BaAu2Sb2 (P21/m) by r²SCAN+rVV10 → volume 26.3 Å³ per atom
monoclinic Ga₂Ge₂MgO₈ (#14) by r²SCAN → conduction-band density of states effective mass 0.36 m_0, smallest principal value of the conduction-band effective mass tensor 0.34 m_0, electron effective mass in the heaviest direction 0.38 m_0, energy of the next band above the CBM at the same k-point, relative to the CBM 2.69 eV, hole DOS mass 8.82 m_0, effective hole mass m_h* along the direction of smallest mass 4.39 m_0
cubic Ba₂InO₆Ta (#225) by a calculation of effective masses (r²SCAN on HSE06's structure, without spin-orbit coupling) → effective hole mass m_h* along the direction of smallest mass 2.13 m_0, hole effective mass in the heaviest direction 2.13 m_0, VB1–VB2 splitting at the VBM 0.00 eV, smallest vertical gap to the next band up among states near the conduction band edge 0.00 eV, minimum splitting between the top two valence bands near the VBM 0.00 eV, magnitude of the exchange splitting of the conduction band edge 0.00 eV
MgSnN2 (R-3m) by r²SCAN → electron band mass 0.21 m_0
orthorhombic Ba₂Ge (#62) by HSE → computed band gap 0.30 eV
inverse perovskite La₃NSn by r²SCAN → lowest principal value of ρ_e-ph at room temperature from the r2SCAN functional 44.21 μΩ-cm, r2SCAN electrical resistivity anisotropy ratio (max/min) 1, phonon-limited resistivity at 77 K from the Ziman formula (r2SCAN) 8.49 μΩ-cm, phonon-limited temperature coefficient of resistivity α (r2SCAN, 300 K) 0.36 % per K, Drude momentum relaxation time at room temperature calculated with r²SCAN 6.5 fs, intraband plasma energy at the r2SCAN level 4.13 eV
tetragonal BeCaGe (#129) by r²SCAN+rVV10 → width of the photon-energy range with indefinite permittivity 0.21 eV, CIE 1976 a,b chroma 5, CIELAB L* 73, CIE a* -3, CIELAB b* -4, minimum plasma frequency over polarization directions 0.69 eV
matlockite (ClFPb) by HSE → computed band gap 4.60 eV; vs experiment: optical gap = 4.59 eV (single crystal, transmission edge)
CaNiBeN (P4/nmm) by GGA-PBE → mass per unit volume 3.87 g/cm³, energy above the lowest-energy combination of other phases 216 meV per atom, E_coh per atom 4.45 eV per atom, total DOS at the Fermi energy 0.59 per eV per atom
RbSbF6 (R-3) by HSE → computed band gap 7.77 eV
cubic AgTeTl (#216) by r²SCAN → static ε_r 45.4
hexagonal GeLiP (#186) by r²SCAN → mass per unit volume 3.25 g/cm³, E_coh per atom 3.30 eV per atom
cubic BiRhS (#198) by r²SCAN+D4 → volume 19.5 Å³ per atom
tetragonal CMn₃OsTa₂ (#123) by r²SCAN → maximum local moment m_max 2.54 Bohr magnetons, saturation magnetic polarisation J_s 0.63 T, Fermi-level spin polarization magnitude 15 %, energy of the lowest non-ferromagnetic order relative to the ferromagnetic state 161 meV per magnetic atom
tetragonal AgGaI₄ (#82) by r²SCAN+rVV10 (remark: without LO-TO splitting) → highest Γ-point phonon frequency 217 cm-1
rhombohedral GaO₆Sn₂Ta (#146), gap: G0W0 by G0W0 from r²SCAN → minimum vertical gap from one-shot GW before the excitonic correction 3.92 eV